Sc3GaAl4N8 (space group Cm), biaxially strained by -1% in the (010) plane / r2SCAN+rVV10 / theoretical band gap 3.67 eV
Ti3V3MoCo (space group R3) / HSE06 / theoretical band gap 0.00 eV
Cs2NaSbBr6 (space group Fm-3m) / HSE06 / theoretical band gap 3.21 eV
CoFeBi2O8 (space group Cmmm), at 1.5 GPa / HSE06 / theoretical band gap 0.00 eV
Mg3Sn2ZnO6 (space group P4mm), at 4.5 GPa / HSE06+D3 / theoretical band gap 2.42 eV
LaKSeTe (space group R3m), in the LaTlSeTe lattice / DSH / theoretical band gap 2.90 eV
PdS2O5 (space group C2/c), biaxially strained by -1.2% in the (010) plane / GW (G0W0@PBEsol) / theoretical band gap 2.34 eV
BC8 silicon, -1.5% axial strain in the [110] direction / PBEsol / theoretical band gap 0.00 eV [experiment: unstrained Si (Ia-3): band gap = 0.03 eV (far-infrared transmission)]
IrRu3 (space group Pm-3m) / WC / theoretical band gap 0.00 eV
La4CuO7 (space group C2/m), at 5 GPa / vdW-DF3-opt2 / theoretical band gap 0.00 eV
Ba2CoPtN (space group P4/mmm) / HSE06 (remark: not the ground state; doubtful) / theoretical band gap 0.00 eV
Ta3WB3 (space group R3m), +2.25% axial strain in the [0001] direction / AM05 / theoretical band gap 0.00 eV
Mg3WN4 (space group C2/m), biaxially strained by +0.5% in the (001) plane / HSE06 / theoretical band gap 3.06 eV
CuNi (space group Pmma), in the CuPt lattice / PBEsol+DMFT / theoretical band gap 0.00 eV
Sn2Ge2SSe3 (space group I4/mmm) / GAM / theoretical band gap 0.00 eV
Cu2Al5 (space group I4/mmm), -2.25% biaxial strain in the (100) plane, other dimensions held / r²SCAN / theoretical band gap 0.00 eV